r²SCAN gives Sr$_3$Ti$_2$ZrO$_9$ (P$\bar{3}$m1, #164) (remark: without LO-TO splitting) a highest-frequency Γ mode without LO–TO splitting of 853 cm^-1.

PET-OMat-S (machine-learned potential) predicts that CaMgAgY (F$\bar{4}$3m, #216) (uniaxially strained by +3.6% along [110], zero transverse strain) has a strain energy of 6.761 meV atom⁻¹ and a uniaxial stress (tension positive) of 2.217 GPa.

PET-OMat-S (machine-learned potential) gives Al$_2$NP (P3m1, #156) (+0.8% (11$\bar{2}$0) biaxial strain) an atomic volume of 15.4 Å³/atom.

WC predicts that BaSrSn$_2$S$_4$ (P2/m, #10) has an electron effective mass of 0.26 m₀.

SevenNet-l3i5 (machine-learned potential) gives La2PtPdP2 (P-6m2) a second-order elastic constant C$_{44}$ of 35.98 GPa, a Poisson's ratio (Voigt–Reuss–Hill average) of 0.349, a longitudinal wave speed c$_L$ in a polycrystal of 4.336 km s⁻¹, a transverse wave speed c$_T$ in a polycrystalline solid of 2.091 km s⁻¹ and a Debye temperature from elastic wave velocities of 252.2 K.

HSE predicts that Sr2IrCd (Cm) has a N(E) within ~0.2 eV of E$_F$ of 0.646 states/eV per atom, an average Fermi velocity of 4.332 10⁵ m/s, a shear modulus (VRH average) of 7.19 GPa, an aggregate Young's modulus Y (VRH) of 19.54 GPa, a Poisson's ratio (Voigt–Reuss–Hill average) of 0.359 and a longitudinal wave speed c$_L$ in a polycrystal of 2.424 km s⁻¹.

GGA-PBEsol gives Si2CGe (P3m1) (+2.4% biaxial strain in the (0001) plane) an ab-plane electron-phonon resistivity at 300 K of 68.05 μΩ·cm, a phonon-induced electrical resistivity in the c direction at 300 K of 197.3 μΩ·cm, a λ$_e$-ph of 0.767 and a 300 K electron mean free path of 3.517 nm.

optB86b-vdW gives Ni$_5$Sn (Cmmm, #65) a magnetization M of 0.12 μ_B/atom.

r²SCAN gives B3 aluminum antimonide (-0.75% (110) biaxial strain) (remark: without LO-TO splitting) a highest-frequency Γ mode without LO–TO splitting of 319 cm^-1. In experiments on unstrained AlSb (F-43m), the highest zone-centre phonon is 319 cm⁻¹ (infrared reststrahlen reflectivity).

PET-OMat-S+D3(BJ) (machine-learned potential) predicts that ScInS$_3$ (P2$_1$/m, #11) (uniaxially strained by +1.5% along [010], zero transverse strain) has a lowest optical phonon frequency at Γ (imaginary shown as negative) of 29.85 cm^-1.

r²SCAN gives Nb$_3$CoMo$_4$ (P4/mmm, #123) a lowest optical phonon frequency at Γ (imaginary shown as negative) of 65.35 cm^-1.

GGA-PBEsol gives Ru$_2$Ni (P$\bar{3}$m1, #164) (+0.8% (0001) biaxial strain) a resistivity ρ at 300 K of 15.6 μΩ·cm.